Calculated properties

Task: estimate the LDA result for trigonal platinum sulfide (PtS₂) (P3̄m1) (same cell size and shape as NiS₂) (remark: doubtful: it relaxed to a cell whose proportions differ from the given one's by over 8%).
Answer: density of states within about 0.2 eV of the Fermi energy 0.152 states/eV per atom and mean Fermi speed 6.561 10⁵ m/s

Task: estimate the vdW-DF-cx result for Au2AsPSe8 (P-4).
Answer: calculated energy band gap 0.00 eV

Q: What does MACE-MPA-0 (machine-learned potential) give for Pd7Ge4 (Imm2)?
A: The softest optical mode frequency at q = 0 (negative if unstable) is 49.89 cm⁻¹.

Task: estimate the mBEEF result for In3Al2P4As (Imm2).
Answer: electron band mass 0.15 m0

Q: What does PBEsol give for UAs (Fm-3m)?
A: The E − E(Pm3̄m) is -106.1 meV atom⁻¹ and the Poisson's ratio (Voigt–Reuss–Hill average) is 0.334.

Q: What does r2SCAN give for monoclinic nickel iron selenide (NiFe₂Se₄) (C2/m) (remark: doubtful)?
A: The net magnetization is 0.72 μB per atom.

Q: What does r2SCAN give for rhombohedral Ni-Ag-Rh compound NiAgRh₅ (R3m)?
A: The net magnetization is 0.17 μB per atom.

Q: What does PBEsol give for monoclinic Ti-Pt-Co compound TiPtCo₂ (P2₁/m)?
A: The net magnetization is 0.45 μB per atom.

Task: estimate the HSE06 result for orthorhombic strontium tin zinc antimonide (SrSnZnSb₂) (Cmc2₁) (remark: doubtful: it includes the strain energy of another functional's geometry).
Answer: ΔEf -0.46 eV atom⁻¹

Task: estimate the rVV10 result for C7H13Cl2N (P212121).
Answer: atomic volume 9.1 A^3/atom
Experiment gives it a volume of 9.96 Å³/atom (293 K, diffraction).

Q: What does OFR2 give for tetragonal Cr-Ir compound Cr₅Ir (P4/mmm) (+3% (001) biaxial strain, out-of-plane dimension fixed) (remark: doubtful)?
A: The density of states within about 0.2 eV of the Fermi energy is 0.679 states/eV per atom, the spin polarization near the Fermi level is 58.12 % and the maximum site-projected spin moment is 1.852 μB.

Q: What does HSE06 give for MgScIr4 (F-43m) (-1% uniaxial strain along [111])?
A: The density of states within about 0.2 eV of the Fermi energy is 0.637 states/eV per atom, the E_strained − E_unstrained is 1.640 meV atom⁻¹ and the stress along the uniaxial loading direction (positive for tension) is -3.169 GPa.

Q: What does optB88-vdW give for rhombohedral lead tin mercury telluride (Pb₃SnHgTe₅) (R3m) (remark: doubtful: it includes the strain energy of another functional's geometry)?
A: The ΔEf is -0.33 eV atom⁻¹.

Q: What does OFR2 give for hexagonal Cr₂CN (P6̄m2)?
A: The atomic volume is 8.1 A^3/atom.

Task: estimate the PBEsol result for orthorhombic Ag-Pt-Cu-Al compound Ag₃PtCu₂Al₁₀ (Amm2).
Answer: atomic volume 15.3 A^3/atom

Task: estimate the SevenNet-0 (machine-learned potential) result for Co2Fe5Ni5 (C2/m).
Answer: ΔEf -0.05 eV atom⁻¹

Task: estimate the HSE06 result for orthorhombic lanthanum oxide (La₂O₃) (Pnma).
Answer: calculated energy band gap 3.89 eV
Measurements on La2O3 (P-3m1) find a band gap of 6.0 eV (indirect, approximate).

Task: estimate the B1WC result for Cd5HgS3TeSe2 (Cm) (-2.4% biaxial strain in the (001) plane).
Answer: calculated energy band gap 0.92 eV

Q: What does v2-sregTM give for FeAl (Pm-3m)?
A: The density of states within about 0.2 eV of the Fermi energy is 1.107 states/eV per atom, the mean Fermi speed is 3.153 10⁵ m/s, the spin polarization near the Fermi level is -77.14 % and the maximum site-projected spin moment is 0.707 μB.
Experimentally, it has an ordered moment of 0 μB (for Fe).

Q: What does HSE06 give for tetragonal CaLi₂SiTe₄ (I4̄2m)?
A: The electron band mass is 0.30 m0.

Q: What does MS-PBEl give for rhombohedral strontium ruthenium oxide (Sr₃RuO₆) (R3̄)?
A: The net magnetization is 0.20 μB per atom.

Task: estimate the r2SCAN result for monoclinic Cu₂SiSe₃ (Cc).
Answer: smallest first-neighbour distance of silicon 2.259 Å and maximum first-shell Si–neighbour separation r_max 2.408 Å

Task: estimate the r2SCAN result for triclinic yttrium copper selenide (Y₃CuSe₆) (P1̄) (+3% [001] uniaxial strain).
Answer: density of states within about 0.2 eV of the Fermi energy 0.252 states/eV per atom, E_strained − E_unstrained 3.973 meV atom⁻¹ and stress along the uniaxial loading direction (positive for tension) 1.420 GPa

Q: What does BEEF-vdW give for trigonal GeBr₂ (P3̄m1)?
A: The calculated lowest direct band-gap energy E_dir is 2.496 eV.

Q: What does HSE06 give for MgV5O12 (C2) (+2% uniaxial strain along [100], other dimensions held)?
A: The net magnetization is 0.17 μB per atom.

Q: What does PET-OMat-S (machine-learned potential) give for MgPb3S4 (C2/m)?
A: The Voigt–Reuss–Hill shear modulus is 27.02 GPa, the E_VRH is 68.38 GPa, the Poisson's ratio (Voigt–Reuss–Hill average) is 0.265, the polycrystalline longitudinal elastic wave velocity vl is 3.616 km/s, the aggregate shear-wave velocity VS is 2.044 km/s and the θD from elastic constants is 232.0 K.

Task: estimate the r2SCAN result for AgTaO3 (Pm-3m) (on the lattice of KTaO3).
Answer: elastic modulus C44 69.18 GPa, Poisson's ratio (Voigt–Reuss–Hill average) 0.293, polycrystalline longitudinal elastic wave velocity vl 6.149 km/s, aggregate shear-wave velocity VS 3.327 km/s and θD from elastic constants 473.7 K

Q: What does SevenNet-0 (machine-learned potential) give for trigonal strontium magnesium telluride (Sr₂MgTe₃) (P3̄m1) (P3m1 site ordering, fraction of unlike pairs = 17%)?
A: The atomic volume is 34.1 A^3/atom.

Q: What does optB88-vdW give for trigonal chromium vanadium tungsten nitride (Cr₂VWN₄) (P3m1) (remark: doubtful: the average over energy may be far from the value at the Fermi level itself, and can even change the other way)?
A: The density of states within about 0.2 eV of the Fermi energy is 0.474 states/eV per atom.

Q: What does PBEsol give for langasite-type La₃Ga₅SnO₁₄ (biaxially strained by -3% in the (0001) plane)?
A: The electron band mass is 0.40 m0.

Q: What does SCAN give for tetragonal nickel phosphide (Ni₂P) (I4/mcm) (remark: doubtful: it includes the strain energy of another functional's geometry)?
A: The ΔEf is -0.27 eV atom⁻¹.
Experimentally, Ni2P (P-62m) has a formation enthalpy of -44 kcal/mol (298 K).

Task: estimate the r2SCAN result for rhombohedral Ba-Ca-Ir-Rh compound BaCaIr₃Rh (R3̄m).
Answer: ΔEf -0.29 eV atom⁻¹